Al2GeTe (I-42d), at 4 GPa by PET-OMAD-S (machine-learned potential) -> volume per atom 24.8 Å³ per atom
La3Rh2NiSn3 (P-62m) by MACE-MPA-0 (machine-learned potential) -> Hill-averaged shear modulus GH 37.92 GPa, Young's modulus (Voigt–Reuss–Hill average) 99.06 GPa, elastic stiffness constant C11 131.4 GPa, elastic stiffness constant C12 58.83 GPa, elastic stiffness constant C13 65.21 GPa, elastic stiffness constant C33 125.1 GPa
Cr4ZrSe8 (P-3m1) by HSE06 -> maximum local spin moment 3.067 Bohr magnetons
Pt3PbSb2 (Cmcm) by MACE-MPA-0 (machine-learned potential) -> volume per atom 21.9 Å³ per atom
InPtAu6 (I4/mmm) by PBEsol -> volume per atom 17.1 Å³ per atom
V3NP (I4/mcm) by PBEsol+DMFT -> largest lasting magnetic moment of any d shell in the paramagnetic regime 0.546 Bohr magnetons, maximum equal-time d-shell moment 1.931 Bohr magnetons, quasiparticle mass enhancement 1/Z 1.440
ZrTiIr (Imma) by MS-PBEl -> mean density of states in a window of roughly ±0.2 eV centred on EF 0.742 states/eV per atom
SnSe3 (P4/nmm) by PET-OMat-S (machine-learned potential) -> Hill-averaged shear modulus GH 15.49 GPa, Young's modulus (Voigt–Reuss–Hill average) 40.80 GPa, elastic stiffness constant C11 93.01 GPa, elastic stiffness constant C12 52.52 GPa, elastic stiffness constant C13 24.19 GPa, elastic stiffness constant C33 28.48 GPa
C2N2O6S2 (C2/c) by MACE-MPA-0+D3(BJ) (machine-learned potential) (remark: doubtful: it relaxed to a cell whose proportions differ from the given one's by over 8%) -> enthalpy of formation -0.79 eV/atom
C24H18N6 (P-1), at 0.5 GPa by rVV10 -> volume per atom 9.4 Å³ per atom [measured: C24H18N6 (P-1) at ambient pressure: volume = 10.20 Å³/atom (298 K, diffraction)]
rhombohedral BiFeO3 (R3c), +2% biaxial strain in the (11-20) plane, other dimensions held by PBEsol -> calculated Eg^dir 0.967 eV
Ta2W3N5 (Amm2), at 2.5 GPa by MGGAC -> calculated energy band gap 0.00 eV
Ca2PtNi3 (R-3m) by HSE06 (remark: without LO-TO splitting) -> highest Γ-point phonon frequency 238 cm^-1
Ba2SrO3 (C2/m), C2 order by rigid-ion Morse (force field) -> volume per atom 19.5 Å³ per atom
HfZrPt2Pd4 (P4/mmm), -0.8% biaxial strain in the (110) plane by PBEsol -> strain-induced change in total energy 2.037 meV/atom, avg. in-plane stress (+ = tension) -2.654 GPa
ZrV3S5Te3 (P3m1) by LDA (remark: doubtful: it includes the strain energy of another functional's geometry) -> enthalpy of formation -0.93 eV/atom
Mo5V (C2/m) by PBEsol -> calculated energy band gap 0.00 eV
BeZn3Se4 (P-43m), +1.5% uniaxial strain along [001] by HSE06 -> mass per unit volume 5.005 g cm⁻³, mean NN distance 2.344 angstrom, d_min(Se–first shell) 2.273 angstrom, d_max from Se to its first coordination shell 2.463 angstrom, strain averaged over the two transverse directions -0.510 %
L12 FePd3 (Pm-3m), spins alternating (110) planes by LDA (remark: doubtful: it includes the strain energy of another functional's geometry) -> ΔE relative to the FM-initialized calculation 35.63 meV per Fe atom
AgNaIn2S4 (I-42m) by PET-OMat-S (machine-learned potential) -> elastic stiffness constant C44 17.77 GPa, Poisson's ratio from the Hill-averaged bulk and shear moduli 0.349, aggregate compressional wave velocity VP 4.011 km/s, shear sound speed (polycrystalline) 1.932 km/s, ΘD (elastic) 217.8 K
K2TeI2Br2 (P42/mnm) by PET-OMAD-S (machine-learned potential) -> volume per atom 38.2 Å³ per atom
LuCu5 (P6/mmm), on the lattice of LuNi5 by r²SCAN -> mean NN distance 2.457 angstrom, mean distance between the Cu site and its first-shell neighbors 2.395 angstrom
SrLa2SnO6 (R3), +2% biaxial strain in the (0001) plane by QSGW -> calculated energy band gap 6.13 eV
Sr6ZnGa (Cmmm) by optB86b-vdW -> calculated energy band gap 0.00 eV